Calculated properties

When MgNiCoO$_4$ [#74] is calculated with r2SCAN+U, the K$_0$ is 149 GPa.
We ran DFT (r2SCAN) on YMgCo$_4$ [#216] and found that its V/N is 14.4 Å^3/atom.
When Nb$_3$SbH [#131] is calculated with DFT (r2SCAN), the theoretical density is 8.72 g/cm³, the cohesive energy per atom is 5.16 eV/atom and the total density of states (TDOS) at E$_F$ is 0.394 per eV per atom.
When Ho$_2$CrO$_2$S$_4$ [#11] is calculated with r2SCAN+rVV10 (remark: 4f moments left out), the net magnetization is 0.00 μB/atom.
When the (-111) CdBr$_2$Cl$_3$ surface [#2] is calculated with r2SCAN+rVV10, the surface energy per unit area is 0.22 J m⁻².
We ran DFT (r2SCAN) on Hf$_4$Mn$_5$NiSi$_2$ [#38] and found that its G is 109 GPa and its tensile modulus is 253 GPa.
When BiVO4 [C2] is calculated with DFT (r2SCAN), the V/N is 13.0 Å^3/atom. Measurements on BiVO4 (Pbcn) find a volume of 13.51 Å³/atom (diffraction).
We ran PBEsol+DMFT at 600 K with a fixed double counting, paramagnetic on Zr$_6$MnSb$_2$ [#189] (double counting: fixed, kelvin: 600) and found that its DMFT bandgap E$_g$ in the PM phase is 0.0 eV, its mass enhancement m*/m from DFT+DMFT is 1.30, its Sommerfeld coefficient γ per formula unit from DMFT is 40.8 mJ/(mol K²), its maximum persistent local moment μ$_{loc}$ (one Cartesian component, paramagnetic DMFT) is 1.10 μB and its highest DMFT-calculated instantaneous local moment along the quantization axis is 2.30 μB.
We ran DFT (r2SCAN) on InAlO [#6] and found that its enthalpy of formation is -1.76 eV/atom.
We ran DFT (r2SCAN) on Nb$_4$Ge$_3$ [#220] and found that its net magnetization is 0.00 μB/atom.
When the (010) K$_3$SnOF$_5$ surface [#4] is calculated with DFT (r2SCAN), the surface energy per unit area is 0.39 J m⁻².
We ran DFT (r2SCAN) on the (001) surface of LiVTe2 [C2/m] and found that its work function is 3.27 eV.
We ran r2SCAN+rVV10 on PO [#2] and found that its calculated band gap is 1.28 eV.
When InGeO [#12] is calculated with DFT (r2SCAN), the V/N is 19.9 Å^3/atom.
When Mg$_3$Au$_2$Al$_5$ [#12] is calculated with DFT (r2SCAN), the enthalpy of formation is -0.31 eV/atom.
We ran r2SCAN+rVV10 on CeScCdH$_7$ [#6] (remark: the magnetic order is undecided) and found that its net magnetization is 0.13 μB/atom.
We ran DFT (r2SCAN) on V$_2$O$_5$ [#14] and found that its enthalpy of formation is -2.48 eV/atom. As measured, V2O5 (Pmmn) has a formation enthalpy of -1551 kJ/mol (powder, 298 K, standard enthalpy quoted from the CRC Handbook).
When chalcopyrite MgSiN$_2$ is calculated with DFT (r2SCAN), the enthalpy of formation is -1.34 eV/atom.
We ran DFT (r2SCAN) on Mn3Pd2 [Immm] and found that its theoretical density is 8.52 g/cm³, its E$_{hull}$ (compound itself excluded from the hull) is 28 meV per atom, its cohesive energy per atom is 3.98 eV/atom and its total density of states (TDOS) at E$_F$ is 0.42 per eV per atom.
When Mn$_3$TiN$_3$ [#129] is calculated with DFT (r2SCAN), the maximum on-site magnetic moment is 3.43 μB, the magnetisation μ$_{0M}$ is 0.00 T, the abs((N_↑ − N_↓)/(N_↑ + N_↓)) at E$_F$ is 0.00 % and the energy change from FM to the most stable non-FM ordering is -258 meV per magnetic atom.
We ran DFT (r2SCAN) on In$_3$O$_5$ [#2] and found that its V/N is 13.7 Å^3/atom.
We ran r2SCANh on BaSrCrRuO6 [P63mc] and found that its E$_g$ (r2SCANh) is 1.79 eV and its E$_g$,dir − E$_g$ (r2SCANh) is 0.02 eV.
We ran DFT (r2SCAN) on the (20-1) Y$_6$Co$_3$Ni surface [#8] and found that its surface energy per unit area is 1.01 J m⁻².
We ran DFT (r2SCAN) on YScMnNiIr [P2/c] (no spin) and found that its V/N is 17.4 Å^3/atom.
When BaMn$_3$S$_4$ [#152] is calculated with hybrid DFT (HSE06), the calculated band gap is 3.37 eV.
When FeCo$_4$Pt [#174] is calculated with DFT (r2SCAN), the G is 42 GPa and the tensile modulus is 117 GPa.
When AuGeP [R3m] is calculated with AFQMC on cohesion (against r2SCAN+rVV10), the change in cohesive energy on going from DFT to auxiliary-field QMC is -0.11 eV/atom.
We ran diffusion Monte Carlo on cohesion (with LDA's fixed nodes) on BaSe$_3$ [#113] and found that its cohesive energy E$_{coh}$ from diffusion quantum Monte Carlo is 3.67 eV/atom.
We ran r2SCAN+rVV10 on the (100) Mn$_2$TiGe surface [#225] and found that its surface energy per unit area is 1.77 J m⁻².
We ran DFT (r2SCAN) on Li4Mn3Ga2Te9 [C2] and found that its theoretical density is 4.50 g/cm³, its E$_{hull}$ (compound itself excluded from the hull) is 77 meV per atom, its cohesive energy per atom is 3.00 eV/atom and its total density of states (TDOS) at E$_F$ is 0.36 per eV per atom.
We ran DFT (r2SCAN) on MnFe$_6$Ga$_6$ [#71] and found that its theoretical density is 7.53 g/cm³, its E$_{hull}$ (compound itself excluded from the hull) is -11 meV per atom, its cohesive energy per atom is 3.86 eV/atom and its total density of states (TDOS) at E$_F$ is 0.33 per eV per atom.
We ran hybrid DFT (HSE06) on Cs$_5$Ag$_5$ZnAs$_4$ [#10] and found that its calculated band gap is 2.13 eV.